DFT results

(110) Pt3Ge surface (space group C2/m), terminated by Pt2Ge over Pt by DFT (r2SCAN) -> isotropic surface stress f (tensile positive) 3.8 N/m
stannite CdCu2GeTe4, neutral Cd vacancy, Cd-rich by r2SCAN+rVV10 -> formation energy before geometry optimization 1.67 eV, change in net magnetic moment 0.0 Bohr magnetons
HfPoS (space group P3m1) by r2SCAN+rVV10 -> formation energy per atom -1.21 eV per atom
(131) C49 TiGe2 surface, terminated by TiGe over 2 Ge by DFT (r2SCAN) -> workfunction 4.47 eV
Sr2P2Se6 (space group R-3) by r2SCAN+rVV10 -> average volume per atom 28.1 A^3/atom; vs expt.: Sr2P2Se6 (P21/c): volume 26.68 Å³/atom (diffraction)
Cu2Ga2TeS3 (space group C2), Si on Ga's site by r2SCAN with HSE06 band edges (remark: further charges may be stable) -> (1+/1−) CTL above the VBM 1.61 eV, (1+/1−) CTL below the CBM 0.16 eV
CsSH (space group I4/m), (110) surface, ending in half a plane of Cs2S2 over H by r2SCAN+rVV10 -> theoretical energy gap at the surface 3.81 eV
(001) hollandite V4KO8 surface, terminated by V4KO8 over V4KO8 by DFT (r2SCAN) -> displacement of surface potassium atoms away from the middle of the slab 0.40 angstrom, displacement of surface vanadium atoms away from the middle of the slab -0.40 angstrom
CuAg2PSe4 (space group I-4), Ag vacancy, site 2c at 0 0.5 0.25, in the growth that favours it most by r2SCAN with HSE06 band edges -> formation energy with the Fermi level at midgap -0.12 eV
BiY3Se6 (space group P21/m), Se vacancy, site 2e at 0.38 0.25 0.53 by hybrid DFT (HSE06) (remark: further charges may be stable) -> (2+/0) CTL above the VBM 1.15 eV, (2+/0) CTL below the CBM 1.00 eV
(001) PtNiSi2 surface (space group P21/m), terminated by Si over Pt by DFT (r2SCAN) -> isotropic surface stress f (tensile positive) 1.7 N/m
Mg4Ag3 (space group I4/mmm), (001) surface, ending in Mg over Ag by DFT (r2SCAN) -> displacement of surface magnesium atoms away from the middle of the slab -0.07 angstrom
baddeleyite-type HfO2, F-S pair (F_O–S_O) by hybrid DFT (HSE06) (remark: F_O–S_O(+7) is lower with its parts further apart; F_O–S_O(+7) may not be converged; the host may rearrange around S_O(+6); S_O(+6) may not be converged; a level of F_O–S_O may be missing) -> Eb ((F_O-S_O)⁷⁺ from F_O¹⁺ + S_O⁶⁺, isolated defects minus complex) -1.08 eV
Ta2Ba4O9 (space group P63/m), Ti atom occupying a Ta lattice site by r2SCAN with HSE06 band edges -> zero-phonon line for electron capture in charge state 0 4.05 eV, lattice relaxation energy for electron capture by the 0 charge state 1.30 eV, ⟨ħω⟩ (e⁻ capture, initial q = 0) 46 meV, HR factor S, lower limit (e⁻ capture, charge state 0) 28.0, classical electron capture barrier for charge state 0 1.47 eV, emission peak energy for radiative electron capture in charge state 0 2.76 eV
(001) ordered In1.75Ga0.25O3 surface (space group C2/c), terminated by InO2 over InGaO2, from the bulk band edges by DFT (r2SCAN) -> ionization potential 6.41 eV
columbite-type V2ZnO6, neutral vanadium vacancy, V-rich by DFT (r2SCAN) -> formation energy before geometry optimization 16.61 eV, change in net magnetic moment 1 Bohr magnetons